Computed values

| formula | symmetry | system | observed | theory | remark | result |
|---|---|---|---|---|---|---|
| hexagonal trilithium antimonide | - | at 1.5 GPa | Li3Sb (α, Na3As type, P63/mmc) at ambient pressure: band gap = 1.0 eV (thermal gap, approximate) | HSE06@PBE | - | calculated band gap 0.86 eV |
| NbP | P-6m2 | +0.75% biaxial strain in the (0001) plane | - | PET-MAD-S 1.6 (machine-learned potential) | - | volume 16.1 Å³ per atom |
| SnSi2Se6 | C2 | - | - | HSE06@PBE | - | calculated smallest direct gap 1.693 eV |
| Pb2ZrTiO6 | Pmm2 | - | - | MACE-MPA-0+D3(BJ) (machine-learned potential) | - | volume 14.0 Å³ per atom |
| orthorhombic ordered Sn$_{0.5}$Ge$_{0.5}$O$_{2}$ | Cmmm | +1% biaxial strain in the (001) plane | - | rigid-ion Morse (force field) | without LO-TO splitting | top optical phonon 894 cm⁻¹ |
| AlB3N2Sb2 | R3m | - | - | PBEsol | - | density 5.252 g/cm³; mean distance to the nearest neighbour 1.907 Å; lattice constant a 3.341 Å; lattice constant c 32.48 Å; mean distance from the Sb site to its 4 nearest neighbours 2.181 Å |
| monoclinic Bi$_{4}$N$_{3}$F$_{3}$ | C2/m | - | - | WC | doubtful | density of states within about 0.2 eV of the Fermi level 0.025 states/eV per atom |
| monoclinic Hg$_{4}$Cr$_{2}$As$_{3}$I$_{3}$ | Pm | -0.75% biaxial strain in the (100) plane | - | LDA | - | density of states within about 0.4 eV of the Fermi level 0.246 states/eV per atom; spin polarisation near the Fermi level 72.01 %; largest spin moment on one atom 4.254 μB |
| cubic CaCuH$_{3}$ | Pm$\bar{3}$m | - | - | PBEsol | without LO-TO splitting | top optical phonon 1213 cm⁻¹ |
| monoclinic Cd$_{4}$SSe$_{2}$Te | Pm | - | - | PBEsol | without LO-TO splitting | top optical phonon 259 cm⁻¹ |
| LuEu2Rh2Si3 | Cmcm | - | - | PBE+U | - | net moment 1.77 μB per atom |
| orthorhombic ZrGeSi$_{2}$O$_{8}$ | Cmm2 | - | - | MACE-MPA-0 (machine-learned potential) | - | shear modulus (Hill average) 139.4 GPa; Young's modulus (Hill average) 346.4 GPa |
| monoclinic PtPdNi$_{2}$Ge$_{4}$ | Pm | +0.75% biaxial strain in the (001) plane | - | MACE-MPA-0 (machine-learned potential) | - | volume 15.4 Å³ per atom |
| monoclinic TaVO$_{5}$ | P2$_{1}$/m | +2.4% biaxial strain in the (001) plane | - | PBE+D3(BJ) | - | energy relative to the unstrained cell 10.53 meV/atom; mean in-plane stress, positive in tension 5.813 GPa |
| hydrophilite (calcium dichloride) | - | - | - | PBEsol | - | shear modulus (Hill average) 12.43 GPa; Young's modulus (Hill average) 31.38 GPa; Poisson's ratio (Hill average) 0.262; longitudinal speed of sound in a polycrystal 4.138 km/s; transverse speed of sound in a polycrystal 2.350 km/s |
| monoclinic Pb$_{2}$ZnO$_{3}$ | C2/m | - | - | WC | - | mean electron mass 0.71 electron masses |
| Ga3AlO6 | R32 | R32 order with 38% unlike pairs | - | MACE-MPA-0 (machine-learned potential) | - | energy of formation -2.28 eV per atom |
| hexagonal MoSeTe | P$\bar{6}$m2 | - | - | r2SCAN+D3(BJ) | - | lowest optical phonon at the zone centre (negative if imaginary) 25.30 cm⁻¹ |
| orthorhombic K$_{2}$AgBi | Cmcm | +1.5% uniaxial strain along [100] | - | HSE06@PBE | - | calculated smallest direct gap 1.436 eV |
| Ni2AuSn | Fm-3m | - | - | MACE-MPA-0 (machine-learned potential) | - | lowest optical phonon at the zone centre (negative if imaginary) 115.6 cm⁻¹ |
| wurtzite-derived magnesium germanium nitride | - | - | MgGeN2 (Pna21): band gap = 4.28 eV (film, optical transmittance) | HSE06@PBE | - | calculated smallest direct gap 4.093 eV |
| rhombohedral ordered In$_{0.8}$Ga$_{0.2}$P | R3m | - | - | PBE | - | density 4.481 g/cm³; mean distance to the nearest neighbour 2.518 Å; lattice constant a 4.152 Å; lattice constant c 50.92 Å; mean distance from the P site to its 4 nearest neighbours 2.545 Å |
| lithium aluminum selenide | #160 | - | - | PBE+D3(BJ) | - | bulk modulus 40 GPa |
| tetragonal BaPd$_{2}$Sb$_{2}$ | P4/mmm | - | - | PBEsol | - | volume 24.7 Å³ per atom |
| cubic BaSrRu$_{2}$O$_{6}$ | Fm$\bar{3}$m | - | - | MACE-MPA-0 (machine-learned potential) | - | lowest optical phonon at the zone centre (negative if imaginary) -129.0 cm⁻¹ |
| anatase-type tin(IV) oxide | - | +2.4% biaxial strain in the (001) plane, other dimensions held | unstrained SnO2 (rutile, P42/mnm): highest zone-centre phonon = 779.5 cm⁻¹ (powder, 80 K, Raman spectroscopy) | revPBE+D3(BJ) | without LO-TO splitting | top optical phonon 647 cm⁻¹ |
| L11 PtPd | - | -3% biaxial strain in the (0001) plane, other dimensions held | - | PBEsol | - | mean distance to the nearest neighbour 2.664 Å; shortest distance from Pt to its first shell of neighbours 2.664 Å; longest distance from Pt to its first shell of neighbours 2.729 Å |
| monoclinic AlB$_{5}$N$_{5}$Sb | Cm | - | - | PET-OMat-S+D3(BJ) (machine-learned potential) | - | volume 13.3 Å³ per atom |
| Ga5AlP4As2 | P3m1 | -0.8% uniaxial strain along [11-20] | - | PBE | - | mean transverse strain 0.160 % |
| Li3P | P6/mmm | - | - | PBE | without LO-TO splitting | top optical phonon 541 cm⁻¹ |
| vacancy-ordered double perovskite cesium hexachlorotellurate(IV) | - | -1% biaxial strain in the (001) plane | unstrained Cs2TeCl6 (Fm-3m): optical gap = 3.15 eV (powder, 300 K, UV-vis absorption) | LDA | - | calculated band gap 2.52 eV |
| tetragonal KSn$_{2}$Br$_{5}$ | I4/mcm | - | - | HSE06@PBE | - | calculated band gap 3.09 eV |